First-principles data

hybrid DFT (HSE06) gives GeO2 (germanium(IV) oxide) (space group P43212) a theoretical bandgap of 5.33 eV. Measurements on GeO2 (rutile, P42/mnm) find a band gap of 4.6 eV (single crystal, spectroscopic ellipsometry).
DFT-PBE gives a (010)-oriented film of intermetallic TiRe (~9 Å thick ({110} of the parent cubic lattice), outermost Ti replaced by Nb) a theoretical bandgap of 0.00 eV.
r2SCAN+D3(BJ)-ATM predicts that the (100) surface of zirconium silver zinc carbide (ZrAgZnC2) (space group I-4m2) (8.1 Å slab) has a theoretical bandgap of 0.00 eV.
HSE06@PBE predicts that Ge1 N2 O1 Si1(100) (space group P21) (4.8 Å slab) has a theoretical bandgap of 3.96 eV.